First-principles data

Lu2C3N6 in R-3c (+0.8% uniaxial strain along [1-100]) was studied in RS-DDH, where its calculated band gap equals 6.3 eV.
AgY4Ga3 in P4/mmm was studied in PET-OMat-S (machine-learned potential), where its lowest optical phonon at the zone centre (negative if imaginary) equals 40.99 cm⁻¹.
monoclinic ordered In0.75Al0.25As0.25Sb0.75 in Pm was studied in SOGGA, where its bulk modulus equals 49 GPa.
cubic NbCo2Cu in Fm-3m (-0.75% biaxial strain parallel to (001)) was studied in LDA, where its volume equals 12 Å³/atom.
BaAu2Te2 in I4/mmm was studied in r2SCANh, where its calculated band gap equals 0.9 eV.
NaScCdH6 in P-6 was studied in BLYP, where its lowest optical phonon at the zone centre (negative if imaginary) equals 56.39 cm⁻¹.
Within MACE-MPA-0+D3(BJ) (machine-learned potential), BaCaBiPO6 in R3 is found to have a formation energy of -2.3 eV/atom.
Within PET-MAD-S 1.6 (machine-learned potential), Ga5AsSb4 in I-4m2 is found to have a formation energy of -0.3 eV/atom.
rhombohedral Ga7N3As4 in R3 was studied in PBEsol, where its hole mass (harmonic mean over directions) equals 0.763 m_e.
Within r2SCAN, TaMo2N in C2/m (remark: without LO-TO splitting) is found to have a highest zone-center phonon frequency of 655 cm-1.
Within r2SCAN, tetragonal ordered MgZr0.5Ti0.5 in P4mm is found to have a calculated band gap of 0.0 eV.
Within PET-OMat-S (machine-learned potential), ZnHfN2 in R-3m is found to have a shear modulus (Hill average) of 60.31 GPa, a Young's modulus (Hill average) of 161.1 GPa, an elastic constant C11 of 285.8 GPa, an elastic constant C12 of 64.91 GPa, an elastic constant C13 of 88.04 GPa and an elastic constant C33 of 457.9 GPa.
Experiment gives unstrained BiCuOS0.5Se0.5 (alloy, P4/nmm) a band gap of 0.89 eV (infrared diffuse reflectance). tetragonal Cu2Bi2O2SSe in P4mm (under uniaxial strain of +1.2% in the [001] direction) was studied in mTASK, where its calculated band gap equals 1.2 eV.
Within PET-MAD-S 1.6 (machine-learned potential), rhombohedral Ra2AsI in R-3m (under uniaxial strain of -1% in the [11-20] direction) is found to have a volume of 47 Å³/atom.
Within MACE-MPA-0 (machine-learned potential), tetragonal NaGaTe2 in I-42d is found to have a highest zone-centre vibration of the computed cell of 187.6 cm⁻¹.
tetragonal Pd5Ag2Cu in I4/mmm was studied in PBEsol (remark: without LO-TO splitting), where its highest zone-center phonon frequency equals 240 cm-1.